First-principles data

DFT (r2SCAN) gives RhRuLaB2 (F222) (remark: metallic, and in good metals electrons carry most of the heat) a bulk-to-shear modulus ratio of 2.88, a compressional wave velocity of 5.64 km/s, a v_t of 2.75 km/s, a Debye sound velocity v_D of 3.09 km/s, a T_D of 372 K and a κ_L,min of 1.0 W/(m K).
r2SCAN+rVV10 predicts that C22H24Cl2N2O4 (P-1) has an average partial charge on carbon by Bader partitioning of 0.25 e, an average partial charge on hydrogen by Bader partitioning of 0.11 e, an average partial charge on oxygen by Bader partitioning of -1.21 e, an average partial charge on nitrogen by Bader partitioning of -1.37 e and an average partial charge on chlorine by Bader partitioning of -0.28 e.
DFT (r2SCAN) predicts that Ba3Ir4Zn4 (I-43m) has an imaginary part of the interband dielectric function at 3 eV of 8.6 and an imaginary part of the interband dielectric function at 5 eV of 5.6.
DFT (r2SCAN) predicts that NiLa3C4 (C2/m) has a reflectance at a wavelength of 450 nm of 36 %, a reflectance at a wavelength of 550 nm of 44 %, a reflectance at a wavelength of 633 nm of 53 % and a reflectance at a wavelength of 650 nm of 54 %.
r2SCAN+U gives Mn3Fe2SnP6O24 (P1) an average volume of manganese atoms by Bader partitioning of 7.3 Å^3, an average volume of iron atoms by Bader partitioning of 11.2 Å^3, an average volume of tin atoms by Bader partitioning of 9.6 Å^3, an average volume of phosphorus atoms by Bader partitioning of 2.8 Å^3 and an average volume of oxygen atoms by Bader partitioning of 15.1 Å^3.
DFT (r2SCAN) gives Al9PtCa (P63/mmc) a second-order elastic constant C11 of 110 GPa, a second-order elastic constant C12 of 66.2 GPa, a second-order elastic constant C13 of 54.6 GPa, a second-order elastic constant C33 of 189 GPa and a second-order elastic constant C44 of 39.6 GPa.
DFT (r2SCAN) gives CaPd2P2 (I4/mmm) (remark: metallic, and in good metals electrons carry most of the heat) an electronic thermal conductivity κ_e at room temperature estimated using the Wiedemann-Franz law of 36 W/(m K), a bulk-to-shear modulus ratio of 2.38, a compressional wave velocity of 5.50 km/s, a v_t of 2.86 km/s, a Debye sound velocity v_D of 3.20 km/s, a T_D of 373 K and a κ_L,min of 0.96 W/(m K). Measurements on it find a Debye temperature of 278 K (single crystal, calorimetric, relaxation calorimetry).
r2SCAN+rVV10 shifted to the HSE06 gap gives BaAs (C2/m) a calculated onset energy in excess of the band gap E_g of 0.37 eV, a direct-transition absorption onset at α = 10 × 10⁴ cm⁻¹ of 1.51 eV, a linear absorption coefficient (direct transitions, 589 nm) of 15 per μm and a theoretical maximum power conversion efficiency of a 0.5 μm thick solar cell from direct absorption of 9.8 %.